Simulation summary

PBEsol gives a 2D slab of MnP2GeSe6 an ionization potential of 4.93 eV.

HSE06@PBE gives the (010) monoclinic BaSrF2I2 surface [P21/m] (6.8 Å film) an ionization potential of 6.27 eV.

HSE06@PBE predicts that the (11-20) rhombohedral B2NP surface [R3m] (8.7 Å film) has an ionization potential of 5.22 eV.

HSE06 gives the (11-20) rhombohedral InGa3AlP5 surface [R3m] (7.8 Å film) an ionization potential of 5.87 eV.

HSE06 predicts that the (111) cuprite dicopper oxide surface (7.4 Å film) has an ionization potential of 5.79 eV. Experimentally, it has an ionisation energy of 5.62 eV (cuprite, simple cubic, (111) face, 300 K, photoemission with 6 eV laser light).

AM05 gives the (110) chalcopyrite copper indium selenide surface (4.2 Å film) an ionization potential of 5.21 eV. Measurements on CuInSe2 (I-42d) find an ionisation energy of 5.65 eV (single crystal, (011) face, photoelectron spectroscopy).

LDA gives a sheet of SnSb2Te4 [R-3m] (1 layer) an ionization potential of 5.16 eV.

r2SCAN gives the (11-20) rhombohedral Ge3Si surface [R3m] (5.9 Å film, hydrogen-capped) an ionization potential of 4.78 eV.

r2SCAN predicts that the (110) surface of AlN [F-43m] (9.3 Å film) has an ionization potential of 5.90 eV. Measurements on AlN (P63mc) find an ionisation energy of 9.5 eV (air-exposed epitaxial film, unchanged after sputter and anneal, synchrotron ARUPS).

PBEsol gives a (110)-oriented slab of GaSb (gallium(III) antimonide) (about 11 Å thick, with Bi for the outermost Sb) an ionization potential of 4.18 eV.

PBE gives the (11-20) trigonal WMoN2 surface [P3m1] (5.8 Å film) an ionization potential of 4.08 eV.

r2SCAN gives the (10-10) surface of InGa5P3As3 [P31m] (12.0 Å film) an ionization potential of 5.41 eV.